crystal & space group & system & method & result & measured \\
\hline
Hf2Zr3O10 & I4/mmm & +1.2% biaxial strain in the (001) plane & DFT-PBEsol & unit cell dimension a 3.612 angstrom; c 25.13 angstrom; crystal density 8.007 g/cm3; mean nearest-neighbor separation 2.197 angstrom; d_min(Zr–first shell) 2.204 angstrom; largest Zr–ligand distance in the first coordination shell 2.206 angstrom & - \\
NaLaHf2O6 & Cmmm & - & DFT-PBE & unit cell dimension a 8.081 angstrom; lattice constant b 8.170 angstrom; c 4.144 angstrom; crystal density 7.464 g/cm3; mean nearest-neighbor separation 2.183 angstrom & - \\
WMoN2 & C2/m & - & DFT-PBEsol & unit cell dimension a 12.40 angstrom; lattice constant b 2.830 angstrom; c 7.520 angstrom; crystal density 12.93 g/cm3; mean nearest-neighbor separation 2.158 angstrom; lattice parameter β (conventional cell) 116.0 degrees & - \\
CoNi3Si8 & R-3m & - & DFT-PBE & unit cell dimension a 3.825 angstrom; c 37.49 angstrom; crystal density 4.822 g/cm3; mean nearest-neighbor separation 2.322 angstrom; d_min(Si–first shell) 2.286 angstrom & - \\
WReO6 & P4/mmm & -2.4% biaxial strain in the (001) plane & DFT-PBE & unit cell dimension a 3.708 angstrom; c 7.631 angstrom; crystal density 7.375 g/cm3; mean nearest-neighbor separation 1.861 angstrom; largest O–ligand distance in the first coordination shell 1.936 angstrom; out-of-plane strain ε⊥ for the (001) orientation 0.380 % & - \\
Dy3Co4Sn4 & Immm & - & DFT-PBE & unit cell dimension a 4.495 angstrom; lattice constant b 6.925 angstrom; c 14.19 angstrom & - \\
Hf5Nb3 & Pm & at 5 GPa & DFT (LDA) & unit cell dimension a 5.357 angstrom; lattice constant b 2.871 angstrom; c 9.765 angstrom; crystal density 12.95 g/cm3; mean nearest-neighbor separation 2.761 angstrom; d_min(Hf–first shell) 2.724 angstrom & - \\
SrCu2O2 & I41/amd & +0.8% biaxial strain in the (001) plane & DFT-PBE & unit cell dimension a 5.596 angstrom; c 9.806 angstrom; crystal density 5.336 g/cm3; mean nearest-neighbor separation 1.977 angstrom; d_min(Cu–first shell) 1.857 angstrom; largest Cu–ligand distance in the first coordination shell 1.857 angstrom & unstrained SrCu2O2 (I41/amd): a = 5.469, c = 9.826 Å (powder), density = 5.54 g/cm³ (single crystal, X-ray density, X-ray diffraction) \\
KYCrO4 & Pbcm & - & PBE+U & unit cell dimension a 12.59 angstrom; lattice constant b 5.518 angstrom; c 5.412 angstrom & - \\
SrNbSbS6 & P312 & +1.5% uniaxial strain along [0001] & DFT (LDA) & unit cell dimension a 6.387 angstrom; c 6.184 angstrom; crystal density 3.760 g/cm3; mean nearest-neighbor separation 2.487 angstrom; d_min(S–first shell) 2.418 angstrom; largest S–ligand distance in the first coordination shell 2.494 angstrom & - \\
CuAuO2 & R-3m & at 4 GPa & DFT-PBE & unit cell dimension a 3.006 angstrom; c 18.24 angstrom; crystal density 10.21 g/cm3; mean nearest-neighbor separation 2.015 angstrom; d_min(O–first shell) 2.015 angstrom; largest O–ligand distance in the first coordination shell 2.016 angstrom & - \\
Sr4In2PN & Amm2 & +2% uniaxial strain along [100] & DFT-PBE & unit cell dimension a 5.670 angstrom; lattice constant b 3.920 angstrom; c 22.16 angstrom; crystal density 4.216 g/cm3; mean nearest-neighbor separation 2.875 angstrom; d_min(P–first shell) 2.907 angstrom & - \\